* graphite (C) [P63/mmc], -0.8% biaxial strain in the (0001) plane: GFN1-xTB (tight binding) E_strained − E_unstrained 5.260 meV atom⁻¹, ⟨σ∥⟩ (tension positive) -12.54 GPa
* Ge₃Si [P-4m2, tetragonal]: LDA calculated VBM–CBM gap 0.4 eV
* Cu₂InAlO₄ [P-3m1, trigonal]: PET-OMAD-S+D3(BJ) (machine-learned potential) mean atomic volume 12 Å³ per atom
* Ge3As4 [P-43m]: LDA shear modulus (VRH average) 33.13 GPa, Young's modulus (Voigt–Reuss–Hill average) 83.65 GPa, C11 91.45 GPa, C12 42.23 GPa, C44 40.44 GPa, Poisson's ratio (Hill) 0.262
* Pb₂SSe [R-3m, rhombohedral]: AM05 relative total energy (Pmm2 phase taken as zero) -10.34 meV atom⁻¹
* rhombohedral BiFeO3 [R3c], +1% uniaxial strain along [0001]: LDA+U (remark: not the ground state) magnetic moment per atom 1.0 Bohr magnetons per atom [lab value: BiFeO3 (perovskite): saturation moment per atom 0.01 μB (in a saturating field, 5 K, weak ferromagnetism of canted antiferromagnet, epitaxial film, SQUID magnetometry)]
* Na [Im-3m]: PET-OMat-S (machine-learned potential) mean atomic volume 37 Å³ per atom [lab value: volume 37.98 Å³/atom (78 K, diffraction)]
* ZrGe2N4 [R3m]: PBEsol me* 0.13 m_e